When LuNi5 (P6/mmm) (+1% uniaxial strain along [0001]) is calculated with HSE06 (remark: doubtful), the average volume per atom is 13 Å³ per atom. Measurements on unstrained LuNi5 (P6/mmm) find a volume of 13.39 Å³/atom (diffraction).

We ran OFR2 on HfSn7B4N4 (Cm) and found that its near-Fermi-level density of states (DOS, window half-width ≈ 0.4 eV) is 0.241 states/eV per atom.

When S (P-1) (at 1 GPa) is calculated with PET-OMat-S+D3(BJ) (machine-learned potential), the average volume per atom is 24 Å³ per atom. In experiments on S (Fddd) at ambient pressure, the volume is 25.32 Å³/atom (diffraction).

When Y2Ru3Cu (R-3m) (+2.4% biaxial strain in the (0001) plane) is calculated with r²SCAN, the average volume per atom is 18 Å³ per atom.

When ordered Ge1.5Si1.5N4 (C2) (on the lattice of Sn3Si3N8) is calculated with GGA-PBEsol (remark: doubtful), the orientationally averaged effective hole mass (harmonic average) is 1.428 m_e.

We ran mTASK on Cd2STe (I-42d) and found that its orientationally averaged effective hole mass (harmonic average) is 0.398 m_e.

When Mg2Cd3S2Te3 (R3m) is calculated with r²SCAN, the volumetric mass density is 4.561 g/cc, the mean nearest-neighbour (NN) spacing is 2.647 Å, the a-axis length is 4.398 Å, the length of lattice vector c is 54.28 Å and the mean distance d_avg of the 4 nearest atoms from the Cd site is 2.712 Å.

We ran rev-vdW-DF2 on h-boron nitride (-3.6% uniaxial strain along [1-100]) (remark: doubtful) and found that its orientationally averaged effective hole mass (harmonic average) is 1.335 m_e.

We ran r²SCAN on Ag6SnSO8 (I4_1/amd) (+1% biaxial strain in the (110) plane) and found that its energy relative to the unstrained structure is 0.527 meV per atom and its avg. in-plane stress (+ = tension) is 0.757 GPa.

We ran SCAN0 on NiCr2TiO6 (R3) and found that its calculated energy band gap is 5.2 eV.

We ran GGA-PBEsol on Ba4RhP (C2/m) (+1.6% biaxial strain in the (001) plane) and found that its near-Fermi-level density of states (DOS, window half-width ≈ 0.2 eV) is 0.741 states/eV per atom, its energy relative to the unstrained structure is 1.221 meV per atom and its avg. in-plane stress (+ = tension) is 0.306 GPa.

When Cd5ZnSe5Te (Pmm2) is calculated with SevenNet-l3i5 (machine-learned potential), the average volume per atom is 30 Å³ per atom.

We ran r2SCAN+D3(BJ) on IrTeBr (Pmmn) and found that its volumetric mass density is 8.723 g/cc, its mean nearest-neighbour (NN) spacing is 2.588 Å, its a-axis length is 3.846 Å, its lattice parameter b is 5.221 Å, its length of lattice vector c is 7.578 Å and its mean distance d_avg of the 4 nearest atoms from the Te site is 2.628 Å.

We ran LDA on Pd2Si (Fm-3m) and found that its bulk modulus B is 196 GPa.

We ran r²SCAN on IrPt4Ag3 (P3m1) (+1.5% biaxial strain in the (0001) plane, other dimensions held) (remark: doubtful) and found that its magnetic moment per atom is 0.3 μB/atom.

When LiAg2PSe4 (I-4) (on the lattice of LiAg2SbSe4) is calculated with GW (G₀W₀@r2SCAN), the calculated energy band gap is 1.8 eV.

When Ta4CO2N (P4/mmm) is calculated with MACE-MPA-0 (machine-learned potential) (remark: doubtful: it relaxed to a cell whose proportions differ from the given one's by over 8%), the heat of formation is -1.2 eV per atom.

We ran MACE-MPA-0 (machine-learned potential) on PbHgS2 (C2/m) and found that its lowest zone-center optical phonon frequency (negative if imaginary) is -132.6 cm-1.

We ran PET-MAD-S 1.6 (machine-learned potential) on ZnZrN2 (I41/amd) and found that its average volume per atom is 12 Å³ per atom.

We ran r²SCAN on HfCuSi (Pnma) and found that its average volume per atom is 15 Å³ per atom.

We ran PET-OMat-S (machine-learned potential) on NiCo5Ge3 (P6_3/mcm) (remark: without LO-TO splitting) and found that its top zone-centre optical mode is 315 cm-1.

When CsEuTe2 (P6_3/mmc) (-2.4% uniaxial strain along [0001]) is calculated with r²SCAN, the near-Fermi-level density of states (DOS, window half-width ≈ 0.2 eV) is 0.749 states/eV per atom, the near-E_F spin polarization is 78.77 %, the max. atomic spin moment m_s is 6.287 Bohr magnetons, the energy relative to the unstrained structure is 2.312 meV per atom and the uniaxial tensile stress (negative in compression) is -0.640 GPa.

When YNiCu (Pmma) is calculated with LDA, the average volume per atom is 17 Å³ per atom.

We ran HSE06 on Mg3Zn3Se5Te (P3m1) and found that its heat of formation is -1.1 eV per atom.

We ran GGA-PBEsol on Ti3MnPd4 (P4/mmm) and found that its near-Fermi-level density of states (DOS, window half-width ≈ 0.2 eV) is 0.628 states/eV per atom.

When Cu4ZnPb (P-1) is calculated with r²SCAN, the heat of formation is 0.1 eV per atom.

We ran GGA-PBEsol on SrCu3Si4O12 (Im-3) and found that its shear modulus (VRH average) is 167.6 GPa, its isotropic Young's modulus in the Voigt–Reuss–Hill (VRH) scheme is 412.6 GPa, its elastic constant C11 is 460.9 GPa, its elastic constant C12 is 153.3 GPa, its elastic constant C44 is 177.4 GPa and its max. atomic spin moment m_s is 0.606 Bohr magnetons.

When SrNiTeO6 (P312) is calculated with r²SCAN, the average volume per atom is 13 Å³ per atom.

We ran HSE06 on ThZrTiO6 (Cm) (+1.6% uniaxial strain along [100], other dimensions held) (remark: doubtful) and found that its orientationally averaged effective hole mass (harmonic average) is 1.492 m_e.

We ran GGA-PBEsol on Ti2FeN (R-3m) and found that its magnetic moment per atom is 0.2 μB/atom.

We ran LAK on silver(III) oxide (Ag2O3) (Fdd2) (+2% biaxial strain in the (100) plane) and found that its calculated energy band gap is 0.7 eV.

We ran HSE06+D3 on PbH3Cl (Cmc2_1) (at 1 GPa) (remark: doubtful) and found that its orientationally averaged effective hole mass (harmonic average) is 1.329 m_e.